Calculated properties

According to SCAN, monoclinic HfGe2Si3N8 [No. 6] (remark: doubtful) has a directional harmonic mean hole mass ⟨1/m_h*⟩⁻¹ of 1.425 m0.

At the r2SCAN level, tetragonal WCo4Al5 [No. 123] shows a theoretical E_gap of 0.00 eV.

According to r2SCAN, hexagonal Y6CoBiSb [No. 174] (+1% biaxial strain in the (10-10) plane) has a strain energy per atom of 1.623 meV atom⁻¹ and a mean in-plane normal stress in the tension-positive convention of 0.825 GPa.

At the PBEsol level, monoclinic WHf3S4Se4 [No. 8] (Cm order with 33% unlike pairs) shows a density of states N(E) averaged over approximately E_F ± 0.4 eV of 0.244 states/eV per atom and a relative energy E_rel (reference: R3m ordering) of -27.67 meV atom⁻¹.

At the HSE06 level, orthorhombic TlPS3 [No. 71] shows a unit-cell parameter a of 7.099 Å, a b-axis lattice constant of 8.346 Å, a cell parameter along the c axis of 9.096 Å, a density of 4.086 g/cc and an average nearest-neighbor distance ⟨d_NN⟩ of 2.279 Å. In experiments on it, a = 6.892, b = 7.932, c = 9.019 Å (diffraction, on the paper's own axes).

At the SG4 level, InGa3Al2N6 [C222] shows a theoretical direct band gap of 1.715 eV.

At the LDA level, AlB2-type ScB2 shows a heat of formation of -0.92 eV/atom. In the lab, ScB2 (P6/mmm) shows a formation enthalpy of -307 kJ/mol (AlB2 type, solution calorimetry).

At the PBEsol level, tetragonal BaSrCa2Bi2O [No. 107] shows a cell volume per atom of 29.3 Å³ per atom.

According to rev-vdW-DF2, hexagonal ReTe2 [No. 194] has a cell volume per atom of 26.2 Å³ per atom.

According to r2SCAN, tetragonal Mg7NiO8 [No. 123] has a unit-cell parameter a of 4.193 Å, a cell parameter along the c axis of 8.378 Å, a density of 4.023 g/cc and an average nearest-neighbor distance ⟨d_NN⟩ of 2.088 Å.

At the SCAN+rVV10 level, orthorhombic NbWMo [No. 67] (at 16 GPa) (remark: doubtful: it includes the strain energy of another functional's geometry) shows a ΔH relative to C2/m of 15.48 meV atom⁻¹.

According to MACE-MPA-0 (machine-learned potential), Sr2AlGaSn2H2 [P3m1] has a C44 of 30.92 GPa, a Hill-averaged Poisson ratio of 0.238, a speed of sound (longitudinal, polycrystalline) of 4.035 km/s, a polycrystalline shear wave velocity of 2.365 km/s and a θ_D from the mean sound velocity of 278.5 K.

According to HSE06, rhombohedral La4Te3 [No. 166] has a cell volume per atom of 36.0 Å³ per atom.

At the PET-OMat-S (machine-learned potential) level, rhombohedral Ti3Co4Pt [No. 166] (remark: without LO-TO splitting) shows a highest optical phonon frequency at Γ of 310 1/cm.

According to HSE06, Ag3PS4 [P-43m] has a theoretical E_gap of 1.11 eV. In the lab, Ag3PS4 (Pmn21) shows an optical gap of 2.43 eV (at room temperature, by diffuse reflectance).

At the WC level, tetragonal MgHgSn2As4 [No. 82] shows a C44 of 28.88 GPa, a Hill-averaged Poisson ratio of 0.327, a speed of sound (longitudinal, polycrystalline) of 3.795 km/s, a polycrystalline shear wave velocity of 1.924 km/s and a θ_D from the mean sound velocity of 210.2 K.

According to RPA@r²SCAN, CeCo3B2 [P6/mmm] (remark: doubtful: it includes the strain energy of another functional's geometry) has a heat of formation of -0.39 eV/atom.

According to r2SCAN, hexagonal CdS has a compression modulus of 61 GPa. Experiment gives CdS (P63mc) a bulk modulus of 61.4 GPa (hexagonal, single crystal, 293 K, Reuss value from single-crystal elastic constants).

At the PBEsol level, rhombohedral MgSc2HfO6 [No. 148] (remark: without LO-TO splitting) shows a highest optical phonon frequency at Γ of 659 1/cm.

At the MACE-MPA-0 (machine-learned potential) level, cubic Pb2RuBiO6 [No. 225] (remark: without LO-TO splitting) shows a highest optical phonon frequency at Γ of 636 1/cm.

At the HSE06 level, tetragonal NbAg3 [No. 129] shows a density of states N(E) averaged over approximately E_F ± 0.2 eV of 0.375 states/eV per atom.

According to HSEsol, hexagonal SrCuSn [No. 194] (remark: without LO-TO splitting) has a highest optical phonon frequency at Γ of 202 1/cm.

According to PET-OMAD-S (machine-learned potential), BaCaLi2Bi4 [Imma] has a heat of formation of -0.58 eV/atom.

At the GW (G₀W₀@PBE) level, wurtzite CdTe [P63mc] shows a theoretical direct band gap of 1.447 eV. When CdTe (P63mc) is measured, the band gap is 1.47 eV (film, UV-Vis absorption).

According to r2SCAN, tetragonal TiGeO4 [No. 82] has a cell volume per atom of 20.5 Å³ per atom.

At the PBEsol level, orthorhombic Li2HgSiSe4 [No. 42] shows a cell volume per atom of 23.5 Å³ per atom.

According to HSE06, BaSrPbRuO6 [F-43m] (remark: not the ground state) has a heat of formation of -1.71 eV/atom.

At the r2SCAN level, monoclinic Sr2MnN2O8 [No. 12] shows an electron band mass of 1.27 m0.

According to r2SCAN, Ca2AlNbO6 [Fm-3m] has a heat of formation of -3.29 eV/atom.

At the r2SCAN level, tetragonal ZrV3 [No. 129] shows a density of states N(E) averaged over approximately E_F ± 0.2 eV of 1.390 states/eV per atom, a Voigt–Reuss–Hill shear modulus of 20.18 GPa, a Young's modulus (Voigt–Reuss–Hill average) of 57.65 GPa, a C11 of 226.7 GPa, a C12 of 83.20 GPa and a C13 of 98.49 GPa.

At the rev-vdW-DF2 level, monoclinic TiS2Br2 [No. 12] (remark: doubtful) shows an electron band mass of 1.87 m0.

According to WC, orthorhombic WRu6 [No. 71] has a density of states N(E) averaged over approximately E_F ± 0.2 eV of 0.999 states/eV per atom.